Simulation summary

Compound  Symmetry  Case  Method  Remark  Highest-frequency Γ mode without LO–TO splitting [cm-1]  measured
AgCuZnSiS4  I-4  -  PBEsol  without LO-TO splitting  490  -
Br₆CsLi₂Sc  R3̄, rhombohedral  -  optB88-vdW  without LO-TO splitting  335  -
Cs2NaNbSe4  I-42m  -  PBEsol  without LO-TO splitting  310  -
BaIn2  Imma  -  MACE-MPA-0 (machine-learned potential)  without LO-TO splitting  130  -
AgInSe₂  R3̄m, rhombohedral  -  MACE-MPA-0 (machine-learned potential)  without LO-TO splitting  143  AgInSe2 (I-42d): highest zone-centre phonon 219 cm⁻¹ (single crystal, polarised far-infrared reflectivity at room temperature)
CdSb₄SeTl₄  R3m, rhombohedral  -  r²SCAN  without LO-TO splitting  160  -
La3YS6  P3m1  -0.5% biaxial strain in the (11-20) plane  r²SCAN  without LO-TO splitting  293  -
BaSrTe₂  R3m, rhombohedral  -  PBEsol+D3(BJ)  without LO-TO splitting  156  -
B₃Mo  C2/m, monoclinic  -  PBEsol  without LO-TO splitting  854  -
FMgO₄Ru  C2/m, monoclinic  -  PBEsol  without LO-TO splitting  933  -
TeZn  P6₄22, hexagonal  under biaxial strain of +2.4% in the (112̄0) plane, other dimensions fixed  WC  without LO-TO splitting  198  unstrained TeZn (zinc blende, F-43m): highest zone-centre phonon 177 cm⁻¹ (single crystal, 300 K, off-resonance Raman)
B₂Ga₂In₃N₇  R3m, rhombohedral  -  PBEsol  without LO-TO splitting  1213  -
HgMgSe₂  R3̄m, rhombohedral  -  PBEsol  without LO-TO splitting  249  -
BiCuS₃Sr  Cmcm, orthorhombic  -  PBEsol  without LO-TO splitting  272  -
Al₂InN₄Sc  C2/m, monoclinic  -  r²SCAN  without LO-TO splitting  676  -
galena (PbS)  Fm-3m  -  MACE-MPA-0 (machine-learned potential)  without LO-TO splitting  24  highest zone-centre phonon 65.04 cm⁻¹ (300 K, zone-centre TO phonon)
CGe₂Sn₃  I4̄m2, tetragonal  -  SevenNet-0 (machine-learned potential)  doubtful: it relaxed to a cell whose proportions differ from the given one's by over 8%; without LO-TO splitting  446  -
Ag₂PbS₄Zn  I4̄2m, tetragonal  at 3 GPa  PET-OMat-S (machine-learned potential)  without LO-TO splitting  294  -
Hf₂O₈TiZr  Cmm2, orthorhombic  -  PBEsol  without LO-TO splitting  787  -
Gd2ScInO  P4/mmm  -  PBEsol  not the ground state; without LO-TO splitting  406  -
Zn2Mg2SeTe3  R3m  -2% uniaxial strain along [11-20]  r²SCAN  without LO-TO splitting  295  -
AlGaI₆Sn  R3, rhombohedral  +0.5% [11̄00] uniaxial strain  rVV10  without LO-TO splitting  348  -
VGa2F4  I4/mmm  -  MACE-MPA-0 (machine-learned potential)  without LO-TO splitting  493  -
B4P3Sb  Amm2  -  GFN1-xTB (tight binding)  without LO-TO splitting  776  -
Bi₂BrIS₂  Pmm2, orthorhombic  -  rVV10  doubtful: it relaxed to a cell whose proportions differ from the given one's by over 8%; without LO-TO splitting  202  -
MgPbSn₂Te₄  P2/m, monoclinic  -  r²SCAN  without LO-TO splitting  162  -
Al₃Ga₂P₃Sb₂  R3m, rhombohedral  lattice parameters set to Ga₂Al₃P₃As₂ values  r²SCAN  without LO-TO splitting  485  -
F₆FeTa  Fm3̄m, cubic  +1% [001] uniaxial strain  r²SCAN  doubtful: the run may have ended in a false, metastable or unconverged electronic or spin state; without LO-TO splitting  580  -
BiSbOS2  P4/nmm  +3% biaxial strain in the (001) plane  rVV10  without LO-TO splitting  438  -
AgGaTe₂  I4̄2d, tetragonal  -1.5% (110) biaxial strain  r²SCAN  without LO-TO splitting  207  -
AgTe₂Y  P2₁2₁2₁, orthorhombic  -  r²SCAN  without LO-TO splitting  185  -
Nb8V  I4/mmm  -  r²SCAN  without LO-TO splitting  196  -